First-principles data

Calculations on trigonal MgPb2S3 [P-3m1] with hybrid DFT (HSE06) yield a calculated minimum direct band gap of 1.383 eV.
Calculations on an indium atom occupying a germanium lattice site (InGe) (site 3 of 10) in monoclinic Ge10Si5C [Pm] (on 1 of 20 sublattice sites) with DFT (r2SCAN) yield a substitution energy of 0.71 eV.
Calculations on rhombohedral Sr6V4AsO15 [R3m] with LDA+U yield a largest single-site spin moment (m_max) of 0.324 μ_B.
Calculations on a neutral mercury vacancy (VHg) (site 1 of 3) in monoclinic ordered Hg0.375Zn0.625S [Pm] (32-atom cell, chemical potentials of the pure elements) with hybrid DFT (HSE06) (remark: doubtful: it includes the strain energy of another functional's geometry) yield a formation energy E_f of 3.32 eV.
With AM05, we obtain for TiNb15 [Pm-3m] a near-Fermi-level density of states (DOS, window half-width ≈ 0.4 eV) of 1.485 states/eV per atom.
Calculations on tetragonal Rb2SiH5F (100) [I4mm] (thickness t = 11.4 Å) with DFT (PBEsol) yield an IP of 4.34 eV.
Calculations on the (111) surface of Ta2Co6B [Fm-3m] (16.9 Å film) with DFT (PBEsol) yield an average distance from each atom to its closest neighbor of 2.048 Å, a slab thickness d between the centres of the outermost atoms of 14.81 Å and a shortest interatomic distance d_min of 1.887 Å.
Calculations on neutral interstitial barium (Ba_i) in monoclinic BaNb2O6 (barium metaniobate) [C2/m] (27-atom cell, chemical potentials of the pure elements) with DFT (r2SCAN) yield a formation energy E_f of 0.48 eV.
With DFT (PBEsol), we obtain for trigonal Co2Ni3Cu [P-3m1] (remark: without LO-TO splitting) a highest Γ-point phonon frequency of 300 cm-1.
With DFT (r2SCAN), we obtain for the (11-20) surface of SrMgAg2Zn2 [P-3m1] (9.0 Å film) an average distance from each atom to its closest neighbor of 2.779 Å, a slab thickness d between the centres of the outermost atoms of 6.767 Å and a shortest interatomic distance d_min of 2.593 Å.
Calculations on the (10-10) surface of LaRu2NiGa4 [R-3m] (4.8 Å film) with HSE12s yield a calculated band-gap energy of 0.00 eV.
With DFT (r2SCAN), we obtain for the (10-10) surface of TiMnGaC [P63mc] (10.2 Å film) (remark: doubtful: the cell isn't fully relaxed) a near-Fermi-level density of states (DOS, window half-width ≈ 0.2 eV) of 0.526 states/eV per atom, a spin polarization ratio near the Fermi energy of 28.05 % and a largest single-site spin moment (m_max) of 3.320 μ_B.
With DFT (PBEsol), we obtain for a neutral cadmium vacancy (VCd) (site 3 of 3) in trigonal Cd3HgZn2Te6 [P3m1] (36 atoms per supercell) a mean outward NN displacement Δr around the defect of -0.323 Å and a largest atomic shift in the host crystal of 0.348 Å.
With DFT (r2SCAN), we obtain for a copper atom occupying a tungsten lattice site (CuW) in hexagonal WAl5 [P6322] (on 1 of 6 sublattice sites) a near-Fermi-level density of states (DOS, window half-width ≈ 0.4 eV) of 0.272 states/eV per atom.
Calculations on tetragonal ordered CoGe0.2Si0.8 [P4/m] with DFT (PBEsol) yield a volume of 10.8 Å³ per atom.
With GAM, we obtain for the (010) surface of Sr3Cu2O5 [Immm] (5.9 Å film) an IP of 3.50 eV.
Calculations on monoclinic TiNb4 (001) [C2/m] (thickness t = 8.3 Å) with DFT (PBEsol) yield a work function φ of 3.74 eV.
With r2SCAN+D3(BJ), we obtain for an arsenic atom occupying a sulfur lattice site (AsS) in rhombohedral LaSAt [R-3m] (on 1 of 8 sublattice sites) an a of 4.761 Å, a c lattice constant of 33.81 Å, an average distance from the impurity site to the 4 nearest atoms of 2.942 Å and a change in average atomic volume of 0.999 %.
Calculations on monoclinic ordered GeMgSe1.5Te0.5 [Cm] with PET-MAD-S 1.6 (machine-learned potential) yield a volume of 23.7 Å³ per atom.
Calculations on orthorhombic BaMgS2 (100) [Pnma] (thickness t = 7.1 Å) with EV93 yield a calculated minimum direct band gap of 1.778 eV.
With DFT (PBEsol), we obtain for an iron atom occupying a manganese lattice site (FeMn) in orthorhombic perovskite potassium manganese fluoride [Pnma] (on 1 of 8 sublattice sites) (remark: not the ground state) a substitution energy of 1.34 eV.
With hybrid DFT (HSE06), we obtain for a (110) film of MgPtIn (about 11 Å thick, with Ga for the outermost In) a calculated band-gap energy of 0.00 eV.
With DFT (r2SCAN), we obtain for monoclinic Sc6As5Se (010) [C2/m] (thickness t = 11.5 Å) an average distance from each atom to its closest neighbor of 2.668 Å, a slab thickness d between the centres of the outermost atoms of 9.923 Å and a shortest interatomic distance d_min of 2.591 Å.
Calculations on monoclinic Zr2TiV3N8 [Cm] with DFT (r2SCAN) yield a volume of 9.9 Å³ per atom.
Calculations on Na substituting for Si in stishovite (SiO2) [P42/mnm] (6.25% Na) with r2SCAN50 yield a calculated maximum gap around the Fermi energy of 6.513 eV, a calculated energy separation between the highest filled and lowest empty states of 1.137 eV, a net magnetic moment of the simulation cell (spin only) of 3 μ_B and a largest single-site spin moment (m_max) of 0.579 μ_B. In the lab, undoped SiO2 (P42/mnm) shows an optical gap of 8.75 eV (single crystal, 290 K, optical absorption threshold).
With r2SCAN+rVV10, we obtain for neutral interstitial oxygen (O_i) in triclinic NaNiAsO4 [P-1] (42 atoms per supercell) a net magnetic moment of the simulation cell (spin only) of 12 μ_B and a largest single-site spin moment (m_max) of 1.690 μ_B.
With PET-MAD-S 1.6 (machine-learned potential), we obtain for cubic MgNbRuAl [F-43m] a formation energy of -0.30 eV atom⁻¹.
Calculations on tetragonal SnGe4Si (100) [I-4m2] (4.1-Å-thick slab passivated with hydrogen) with hybrid DFT (HSE06) yield a calculated band-gap energy of 2.23 eV.
Calculations on a (110) thin film of Ta4WRu (slab thickness of about 9 Å) with DFT (PBEsol) yield a work function φ of 4.66 eV.
With r2SCAN+D3(BJ), we obtain for a platinum atom occupying a silver lattice site (PtAg) in orthorhombic AgC4N3 (silver tricyanomethanide) [Ima2] (on 1 of 6 sublattice sites) a net magnetic moment of the simulation cell (spin only) of 1 μ_B and a largest single-site spin moment (m_max) of 0.392 μ_B.
Calculations on orthorhombic KSmF4 (001) [Pnma] (thickness t = 15.3 Å) with HSEsol yield a calculated band-gap energy of 5.38 eV.
With DFT-LDA, we obtain for orthorhombic InAlBP3 [Pmn21] a hole eff. mass (directional harmonic avg.) of 0.284 m₀.